1. Gd₂W₄O₁₅ (P2₁/c, No. 14): r²SCAN+U (remark: the magnetic order is undecided) largest atomic moment 6.87 μB, magnetisation 0.00 T, lead of parallel spins over the best other order 0.0 meV per magnetic atom
2. ordered Mg₀.₅Zn₀.₅O (P3m1, No. 156): r²SCAN+rVV10 shear modulus 45 GPa, Young's modulus 122 GPa
3. Pd₂AgBi (Fm3̄m, No. 225): r²SCAN+rVV10 bulk modulus 129 GPa
4. zircon-type yttrium chromate(V): r²SCAN volume 13.2 Å³/atom; vs measured: volume = 13.17 Å³/atom (diffraction)
5. LuIn₃₁Se₃₂S₁₆ (Cm, No. 8): HSEsol net moment 0.00 μB/atom
6. Ruddlesden–Popper Sr₄Ti₃O₁₀: DD-r²SCANH with spin-orbit coupling calculated band gap 3.93 eV; vs measured: Sr4Ti3O10 (I4/mmm): band gap = 3.39 eV (film, 49.3 nm, in the basal plane, ellipsometry and reflectivity)
7. Zn₄Si₂O₇(OH)₂·H₂O (Imm2, No. 44): r²SCAN+rVV10 calculated band gap 3.79 eV
8. YRhGe(101) (Pnma, No. 62): r²SCAN (remark: on (101), with the saddle 0.09 eV below the gas) barrier to splitting gaseous H2 in r2SCAN 0 eV
9. Co₃Pd₅ (P4/mmm, No. 123): r²SCAN bulk modulus 186 GPa
10. Ti₆O (P3̄1m, No. 162): r²SCAN+rVV10 elongation of the equilibrium shape 1.04, flatness of the equilibrium shape 1, share of the equilibrium shape on its main form of face 32 %, mean surface energy of the equilibrium shape 2.36 J/m², formation energy of a 5 nm particle -0.613 eV per atom, sphericity of the equilibrium shape 0.95
11. CuPdO2 (Pmna): r²SCAN bulk modulus 174 GPa
12. Cu₂MgSnTe₄(114) (I4̄, No. 82): r²SCAN (remark: may be polar) surface energy 0.42 J/m2
13. Zr₂Zn₃Al (Pmm2, No. 25): r²SCAN shear modulus 84 GPa, Young's modulus 202 GPa
14. BaAu₂Sb₂(112̄) (P2₁/m, No. 11): r²SCAN+rVV10 surface energy 0.65 J/m2
15. Ba₁₂La₇LuTi₈Nb₈O₆₀ (P3m1, No. 156): r²SCAN net moment 0.00 μB/atom
16. BaCdGeTe₄ (Ama2, No. 40): r²SCAN electronic permittivity by r2SCAN 7.40
17. post-perovskite magnesium metagermanate (Cmcm, No. 63), Cu_Mg: r²SCAN, against HSE06's band edges defect's donor level, below the conduction-band bottom 3.28 eV, depth of Cu's deepest level 1.45 eV, defect's acceptor level, above the valence-band top 3.38 eV
18. rhombohedral Bi2Te3 (R-3m): r²SCAN+D4 energy above competing phases -64 meV/atom
19. YHf₃N₄ (C2/m, No. 12): r²SCAN shear modulus 170 GPa, Young's modulus 415 GPa
20. Ag₂In₂GeSe₆(111) (Cc, No. 9): r²SCAN+rVV10 surface energy 0.45 J/m2
21. ThNb₂O₇ (C2/m, No. 12): r²SCAN density 7.04 g/cm³, energy above competing phases -10 meV/atom, cohesive energy 7.16 eV/atom
22. Sc₃Si(121) (P4₂/n, No. 86): r²SCAN surface energy 1.41 J/m2
23. BaPbTi₂O₆ (I4mm, No. 107): r²SCAN net moment 0.00 μB/atom
24. Nb₂WSe₂S₄ (Cm, No. 8): r²SCAN+D4 bulk modulus 49 GPa